{"formula": "Ga₄TeSe₂S", "sg": "P3m1", "xc": "PET-OMat-S+D3(BJ) (machine-learned potential)", "E_form [eV/atom]": -0.50}
{"formula": "Zn₃MgS₃Te", "sg": "P3m1", "case": "+3% uniaxial strain along [11-20]", "xc": "DFT-PBEsol", "lattice parameter along the a axis [Å]": 3.964, "cell parameter along the c axis [Å]": 12.88, "crystallographic density D_x [g/cm3]": 4.123, "avg. NN distance r_NN [Å]": 2.376, "shortest Zn–X distance (X in the first shell) [Å]": 2.307, "maximum first-shell Zn–neighbour separation r_max [Å]": 2.625}
{"formula": "aluminum hafnium zirconium carbide (Al₄HfZrC₅)", "sg": "R3m", "case": "at 1.5 GPa", "xc": "DFT (LDA)", "ΔV/V_0 [%]": -0.721}
{"formula": "CoNi6Al", "sg": "P4/mmm", "xc": "DFT-PBE", "remark": "doubtful: it includes the strain energy of another functional's geometry", "E_form [eV/atom]": -0.19}
{"formula": "cadmium mercury telluride (CdHg₅Te₆)", "sg": "C2", "case": "+3% biaxial strain in the (001) plane, other dimensions held", "xc": "DFT (LDA)", "theoretical electronic band gap [eV]": 0.25}
{"formula": "HfGeTi2O8", "sg": "P422", "xc": "DFT-PBEsol", "crystallographic density D_x [g/cm3]": 6.721, "avg. NN distance r_NN [Å]": 1.918, "lattice parameter along the a axis [Å]": 4.932, "cell parameter along the c axis [Å]": 4.824, "average Ge-site bond length (8 nearest neighbors) [Å]": 2.093}
{"formula": "W₂Ta₂Se₇Te", "sg": "P1", "xc": "r2SCAN+D3(BJ)", "volume per atom [Å^3/atom]": 21.9}
{"formula": "HgZnS2", "sg": "P3m1", "case": "+1% biaxial strain in the (11-20) plane", "xc": "PET-OMat-S (machine-learned potential)", "volume per atom [Å^3/atom]": 23.7}
{"formula": "CrNbO₄ (chromium orthoniobate)", "sg": "Cmcm", "case": "on the lattice of CrVO4", "xc": "DFT-PBE", "maximum spin magnetic moment on a single atom [μ_B]": 2.928}
{"formula": "NbCo₂ intermetallic", "sg": "Fd-3m", "case": "+0.5% biaxial strain in the (111) plane", "xc": "PET-OMat-S (machine-learned potential)", "volume per atom [Å^3/atom]": 12.7, "measured": "unstrained NbCo2 (Fd-3m): volume 12.95 Å³/atom (diffraction)"}
{"formula": "YCd₃ intermetallic", "sg": "Fm-3m", "xc": "DFT-PBEsol", "remark": "without LO-TO splitting", "highest optical phonon frequency at Γ [cm^-1]": 161}
{"formula": "stishovite (silicon(IV) oxide)", "sg": "P4₂/mnm", "xc": "HSE06@PBE", "theoretical electronic band gap [eV]": 7.15, "measured": "optical gap 8.75 eV (single crystal, 290 K, optical absorption threshold)"}